DFT results

Crystal, Space group, Case, Theory, Remark, Result, measured
SbBN2, P-6m2, on the lattice of AlBN2, rev-vdW-DF2, -, DOS near EF (about ±0.4 eV) 0.206 states/eV per atom, -
Y2In3GaN6, Pmm2, at 4 GPa, PBEsol, -, DOS near EF (about ±0.4 eV) 0.046 states/eV per atom, -
In4Sb3Bi, Pmm2, -, MACE-MPA-0 (machine-learned potential), -, mean atomic volume 36.9 Å^3/atom, -
ZrSi3O8, R3m, on the lattice of GeSi3O8, PBE, -, mean nearest-neighbour (NN) spacing 1.593 Å; average of the 4 shortest interatomic distances from the Zr site 1.860 Å, -
phenacite-type germanium nitride, -, "+1% biaxial strain in the (0001) plane, other dimensions held", HSE06@PBE, -, calculated energy band gap 2.86 eV, -
CsCl-type SiRu, -, "+1.6% biaxial strain in the (001) plane, other dimensions held", AM05, -, calculated energy band gap 0.00 eV, unstrained SiRu (P213): band gap = 0.26 eV (electrical transport)
diiron silicide, P6_3/mmc, at 1.5 GPa, PBEsol, -, volumetric strain -0.680 %, -
L12 Fe3Ga, -, +0.75% biaxial strain in the (001) plane, PBE, -, magnetization M 1.73 μ_B/atom, -
platinum diselenide, -, 2D sheet, PBEsol, -, ionization energy 5.72 eV, -
W3Mo4, R-3m, -, AM05, -, DOS near EF (about ±0.2 eV) 0.775 states/eV per atom, -
1T-platinum ditelluride, -, -, PBE+D3(BJ), -, density 10.36 g/cm3; mean nearest-neighbour (NN) spacing 2.705 Å; unit-cell parameter a 4.054 Å; length of lattice vector c 5.073 Å; average of the 3 shortest interatomic distances from the Te site 2.705 Å, "density = 10.16 g/cm³ (moncheite), a = 4.026, c = 5.221 Å (Cd(OH)2 type, 293 K, X-ray powder diffraction)"
delta′-dititanium nitride, -, -, PBE, doubtful: it includes the strain energy of another functional's geometry, formation energy per atom -1.30 eV per atom, Ti2N (P42/mnm): formation enthalpy = -397.4 kJ/mol (handbook value quoted as experimental)
SnTeO4, Cmmm, -, HSE06@PBE, -, calculated lowest direct band-gap energy E_dir 2.640 eV, -
KNaBi2Hf4O12, Pmm2, -, PBEsol, -, unit-cell parameter a 5.730 Å; unit-cell edge length b 8.208 Å; length of lattice vector c 5.890 Å; density 8.309 g/cm3; mean nearest-neighbour (NN) spacing 2.103 Å; shortest O–neighbor distance in the first coordination shell 2.002 Å, -
InAl4GaN6, P3m1, "+3% biaxial strain in the (10-10) plane, other dimensions held", LDA, -, hole effective mass (harmonic mean over directions) 0.716 m_0; strain energy 27.16 meV per atom; ⟨σ∥⟩ (tension positive) 12.44 GPa, -
ThO2, I41/amd, -, PBEsol, without LO-TO splitting, highest optical phonon frequency at Γ 502 1/cm, ThO2 (Fm-3m): highest zone-centre phonon = 465.7 cm⁻¹ (Raman)
SnSiGe2, I-42d, +1% uniaxial strain along [001], PET-MAD-S 1.6 (machine-learned potential), -, mean atomic volume 24.8 Å^3/atom, -
GST124, -, "2D sheet, +2% biaxial strain in its plane", PBEsol, -, "strain energy 6.129 meV per atom; average in-plane stress σ2D (+ tensile, − compressive) 2.161 N/m", -
InSbTe3, -, "2D sheet, +1.6% biaxial strain in its plane", PBE+D3(BJ), -, "strain energy 3.076 meV per atom; average in-plane stress σ2D (+ tensile, − compressive) 1.132 N/m", -
molybdenum disulfide, -, 2D sheet, HSE06, -, E_vac − E_CBM 3.98 eV, -
In6Se5S, -, 2D sheet, rev-vdW-DF2, doubtful, ionization energy 6.15 eV, -
ordered In0.5Ga0.5N, P3m1, on the lattice of InScN2, r2SCAN, -, calculated energy band gap 0.34 eV, "In0.5Ga0.5N (alloy, wurtzite, P63mc): band gap = 1.75 eV (film, 295 K, optical absorption)"
CsSrF3, Pm-3m, -, PET-MAD-S 1.6 (machine-learned potential), -, formation energy per atom -3.71 eV per atom, -
gamma-silicon nitride, Fd-3m, +0.75% biaxial strain in the (001) plane, r2SCAN, -, strain energy 1.771 meV per atom; ⟨σ∥⟩ (tension positive) 4.527 GPa, -